DFT results

Compound & Symmetry & Case & Theory & Remark & Result & measured \\
\hline
orthorhombic Au$_2$SiSe$_3$ & Cmc2$_1$, no. 36 & - & WC & - & directionally averaged hole effective mass (harmonic mean) 0.826 m₀ & - \\
cubic GaTi$_3$C & Pm$\bar{3}$m, no. 221 & - & DFT-r2SCAN & - & Voigt-Reuss-Hill Poisson ratio ν$_{VRH}$ 0.236; longitudinal wave speed c$_L$ in a polycrystal 7.614 km/s; polycrystalline transverse sound velocity 4.474 km/s; Θ$_D$ (elastic) 608.9 K & - \\
monoclinic GaZn$_2$Rh & P2$_1$/m, no. 11 & +1% biaxial strain in (001), no Poisson relaxation & DFT-r2SCAN & - & mean nearest-neighbour distance 2.510 Å; shortest center-to-vertex distance in the Zn coordination polyhedron 2.439 Å; longest Zn–X distance (X = first-shell neighbor) 2.901 Å & - \\
Ba3La3InO9 & R3 & - & DFT-r2SCAN & - & calculated minimum direct band gap 3.238 eV & - \\
cubic Xe & Im$\bar{3}$m, no. 229 & under 1.5 GPa pressure & HSE06+D3 & - & lattice constant a 4.705 Å; density ρ 4.187 g cm⁻³; mean nearest-neighbour distance 4.074 Å; shortest center-to-vertex distance in the Xe coordination polyhedron 4.074 Å; longest Xe–X distance (X = first-shell neighbor) 4.074 Å; (V − V$_0$)/V$_0$ -28.71 % & Xe (solid, Fm-3m) at ambient pressure: density = 3.779 g/cm³ (0 K) \\
cubic GaCr$_4$Mo & F$\bar{4}$3m, no. 216 & - & DFT-HSE06 & - & bulk elastic modulus 255 GPa & - \\
β-O & R$\bar{3}$m, no. 166 & under 1.5 GPa pressure & r2SCAN+D3(BJ)+SOC & - & maximum spin magnetic moment on a single atom 0.832 Bohr magnetons; largest orbital moment magnitude on any atom 0.000 Bohr magnetons & - \\
tetragonal BiZnK & P4/nmm, no. 129 & - & PET-MAD-S 1.6 (machine-learned potential) & - & cell volume per atom 31 A^3/atom & - \\
tetragonal Pd$_2$FeMn$_3$ & P4/mmm, no. 123 & - & MACE-MPA-0 (machine-learned potential) & - & cell volume per atom 14 A^3/atom & - \\
P2O3 & Cmc21 & - & PBEsol+D3(BJ) & - & cell volume per atom 14 A^3/atom & P2O3 (P21/m): volume = 16.60 Å³/atom (diffraction) \\
rhombohedral LiInS & R$\bar{3}$m, no. 166 & - & DFT-PBEsol & - & ΔE$_f$ -0.4 eV per atom & - \\
orthorhombic WUB$_4$ & Cmmm, no. 65 & biaxially strained by +2% in the (001) plane & DFT-PBEsol & doubtful & maximum spin magnetic moment on a single atom 0.556 Bohr magnetons & - \\
RuAg2O2F4 & C2/m & - & SOGGA & - & absorption edge at α = 10 μm⁻¹ 0.867 eV; R at 589 nm 47.29 %; refractive index at 589 nm 1.948; optical extinction coefficient at a wavelength of 589 nm 2.468; refractive index at 193 nm 1.503; optical extinction coefficient at a wavelength of 193 nm 0.746 & - \\
monoclinic Pt$_4$WMoSi$_6$ & Pm, no. 6 & - & DFT-r2SCAN & - & near-Fermi-level density of states (DOS, window half-width ≈ 0.4 eV) 0.200 states/eV per atom & - \\
orthorhombic SnHf$_2$GeO$_8$ & Cmmm, no. 65 & - & DFT-PBEsol & - & calculated bandgap energy 1.9 eV & - \\
β-GaS & - & under 2 GPa pressure & HSE06+D3 & - & calculated minimum direct band gap 2.734 eV & GaS (P63/mmc) at ambient pressure: smallest direct gap = 2.8 eV (298 K, approximate one-photon absorption edge) \\
rhombohedral MoCdF$_6$ & R$\bar{3}$, no. 148 & biaxially strained by -0.8% in the (0001) plane & DFT-PBEsol & - & maximum spin magnetic moment on a single atom 1.225 Bohr magnetons & - \\
rhombohedral WTa$_3$S$_6$ & R3, no. 146 & ε_[11$\bar{2}$0] = +2.4%, uniaxial & DFT-PBEsol & - & calculated bandgap energy 0.0 eV & - \\
tetragonal IrNiRu$_4$Ta$_2$ & P4/mmm, no. 123 & - & SevenNet-0 (machine-learned potential) & - & lowest q = 0 optical phonon frequency ν$_{opt}$ (minus sign if imaginary) 69.50 1/cm & - \\
rhombohedral Ni$_5$Fe$_3$ & R$\bar{3}$m, no. 166 & - & DFT-r2SCAN & - & magnetization M 1.5 Bohr magnetons per atom & - \\
Ir3Fe & Cmcm & +2% biaxial strain in the (001) plane & PBEsol+DMFT & - & calculated bandgap energy 0.0 eV & - \\
tetragonal PtTbAs & P4$_2$/mmc, no. 131 & - & SevenNet-0 (machine-learned potential) & - & ΔE relative to the F$\bar{4}$3m configuration 188.1 meV/atom & - \\
hexagonal Ti$_3$C$_2$Si & P6$_3$/mmc, no. 194 & shear strain of +0.75% between the [11$\bar{2}$0] and [0001] directions & DFT-r2SCAN & - & mean nearest-neighbour distance 2.201 Å; shortest center-to-vertex distance in the C coordination polyhedron 2.085 Å; longest C–X distance (X = first-shell neighbor) 2.191 Å & - \\
tetragonal AlGaIr$_4$Ni$_2$ & P4/mmm, no. 123 & - & r2SCAN-L & doubtful & cell volume per atom 13 A^3/atom & - \\